nickel niobium selenide (NiNbSe3) (space group #12); r2SCAN+rVV10; density 6.21 g/cm³; decomposition energy (negative if stable) 72 meV atom⁻¹; cohesive energy (E_coh) 4.65 eV/atom; density of states at the Fermi energy 0.63 per eV per atom
yttrium oxysulfate (Y2O2(SO4)) (space group #15); r2SCAN meta-GGA; formation energy from the elements -2.95 eV/atom
magnesium gallium telluride (MgGa2Te4) (space group #166); r2SCAN+rVV10; computed Eg 0.24 eV
barium platinum hydride (Ba2PtH2) (space group #139); HSE06 hybrid DFT; computed Eg 1.33 eV
ScTiFe4 (space group P63mc); r2SCAN meta-GGA; largest local moment 2.59 Bohr magnetons; magnetization 0.96 T; unsigned degree of spin polarisation at EF 10 %
rhenium technetium telluride (ReTcTe4) (space group #2); r2SCAN+rVV10; density 8.56 g/cm³; cohesive energy (E_coh) 4.31 eV/atom
iron tin bromide (Fe2SnBr8) (space group #12); r2SCAN+U+rVV10; formation energy from the elements -0.66 eV/atom
Ca2CN (space group #12); DD-RSH-CAM; computed Eg 2.60 eV
rubidium palladium iodide (Rb2PdI5) (space group #65); r2SCAN meta-GGA; volume per atom 43.8 Å3/atom
SbH2AsO6 (space group #1); r2SCAN+rVV10; volume per atom 10.2 Å3/atom
strontium tin nitride (SrSnN2) (space group #166); DFT (PBE); total magnetic moment per atom 0.00 μB/atom
iron(III) antimonate (FeSbO4) (space group #30); r2SCAN+U; total magnetic moment per atom 0.00 μB/atom
calcium tantalum nitride (Ca2TaN3) (space group #12); DFT (PBE); total magnetic moment per atom 0.00 μB/atom
barium bismuth actinium oxide (Ba2BiAcO6) (space group #225); r2SCAN, harmonic; r2SCAN frequency of the lowest optical mode at Γ (negative values denote imaginary frequencies) -156 cm⁻¹; highest Γ-point phonon frequency without LO-TO splitting (r2SCAN) 688 cm⁻¹; ω_min at cell-doubling q-points (r2SCAN, negative if imaginary) -143 cm⁻¹; largest-magnitude imaginary frequency in the r2SCAN phonon spectrum (shown as negative, 0 if none) -156 cm⁻¹; maximum phonon frequency (r2SCAN) 690 cm⁻¹; ω_tilt of the octahedra in r2SCAN (< 0 if imaginary) -156 cm⁻¹
lithium indium tin oxide (LiInSnO4) (space group #74); r2SCAN meta-GGA; total magnetic moment per atom 0.00 μB/atom
CdGeO3 ilmenite (space group R-3); r2SCAN meta-GGA; bulk modulus K 176 GPa
Ag2SrSiTe4 (space group #23); HSE06 hybrid DFT; computed min. direct gap 0.12 eV
Pb3Zn3WO6(PO4)2 (space group #150); HSE06 hybrid DFT; computed Eg 4.59 eV
BaCuNbSe4 (space group I-4); r2SCAN+rVV10; volume per atom 26.6 Å3/atom
VW8Os (space group I4/mmm); r2SCAN meta-GGA; volume per atom 15.5 Å3/atom
RbCoMn2O4 (space group I-4); r2SCAN meta-GGA; volume per atom 13.6 Å3/atom
VF4 (space group Pmna); r2SCAN+rVV10; largest local moment 0.74 Bohr magnetons; magnetization 0.00 T; ferromagnetic stabilization energy relative to the lowest competing magnetic order -10 meV per magnetic atom
Cs-Tl-Pb compound Cs6Tl2Pb7 (space group #1); r2SCAN meta-GGA; computed Eg 0.83 eV
barium copper palladium oxide (Ba2CuPdO4) (space group #2); r2SCAN meta-GGA; formation energy from the elements -1.81 eV/atom
mercury manganese sulfide (HgMnS2) (space group #160); HSE06 hybrid DFT; computed min. direct gap 1.63 eV
Ac3SbTe3 (space group #161); HSE06 hybrid DFT; computed min. direct gap 1.28 eV
silver mercury indium telluride (AgHg2InTe4) (space group #121); HSEsol; computed Eg 0.44 eV
lutetium oxyhydroxide (LuO(OH)) (space group #11); HSE06 hybrid DFT; computed Eg 5.56 eV
lithium manganate (LiMn2O4) (space group #74); r2SCAN+U; volume per atom 10.1 Å3/atom; vs experiment: LiMn2O4 (Fd-3m): volume 9.98 Å³/atom (diffraction)
cesium silver fluoride (CsAg2F5) (space group #15); r2SCAN meta-GGA; ferromagnetic stabilization energy relative to the lowest competing magnetic order -50 meV per magnetic atom
MoIBr3 (space group #10); r2SCAN+rVV10; largest local moment 1.96 Bohr magnetons; magnetization 0.00 T; ferromagnetic stabilization energy relative to the lowest competing magnetic order -153 meV per magnetic atom
Rh-V-Sn compound Rh2VSn (space group #139); DFT (PBE); formation energy from the elements -0.40 eV/atom